Calculated properties

Cd2Zn5S7 (R3m) by DFT-PBEsol => lowest optical phonon at the zone centre (negative if imaginary) 29.22 cm⁻¹, mean electronic relative permittivity 6.185, mean lattice thermal conductivity at 300 K 9.345 W/(m K), lattice thermal conductivity across the c axis at 300 K 10.60 W/(m K), lattice thermal conductivity along the c axis at 300 K 6.831 W/(m K), mean lattice thermal conductivity at 300 K with a single isotope of each element 9.919 W/(m K)
HfZr5Ga3N3 (Cm) by GAM => volume 16.2 Å³ per atom
Co2Al2Si (P-3m1), uniaxially strained by +1% along [0001] by DFT-r2SCAN (remark: without LO-TO splitting) => highest zone-center phonon 389 cm⁻¹
ordered Sc0.5Ga0.25Al0.25N (I-4), (001)-plane biaxial strain: +2.4% by M11 => theoretical smallest direct gap 9.230 eV
zinc-blende CdSe, +3% strain along [111], no Poisson relaxation by DFT (LDA) => theoretical smallest direct gap 0.171 eV; vs lab value: unstrained CdSe (sphalerite, F-43m): band gap 1.7 eV (300 K, direct)
NaCuAl2Se4 (I-4) by DFT-PBEsol => elastic constant C33 61.32 GPa, elastic constant C44 19.42 GPa, Poisson's ratio (Hill average) 0.370, longitudinal speed of sound in a polycrystal 4.292 km/s, transverse speed of sound in a polycrystal 1.949 km/s, elastic Debye temperature 228.0 K
In4Al3As2P5 (R3m) by vdW-DF => hole mass (harmonic mean over directions) 0.229 m_e
1T-VTe2 (P-3m1), -4.5% biaxial strain in the (0001) plane by r2SCAN+D3(BJ) (remark: doubtful) => lowest optical phonon at the zone centre (negative if imaginary) 74.25 cm⁻¹
H (Pa-3) by vdW-DF (remark: without LO-TO splitting) => highest zone-center phonon 4294 cm⁻¹; vs lab value: H2 (P63/mmc): highest zone-centre phonon 4150 cm⁻¹ (coherent Raman spectroscopy of the Q1(0) vibron)
Zr4PdAu (I422) by DFT-PBEsol => lowest optical phonon at the zone centre (negative if imaginary) 96.61 cm⁻¹
CrGa2Se4 (P-3m1), at the lattice parameters of CrGa2S4 by DFT-PBEsol => magnetic moment 0.50 μB per atom
MgTiZrPd (Cmm2) by r2SCAN+SOC => volume 18.8 Å³ per atom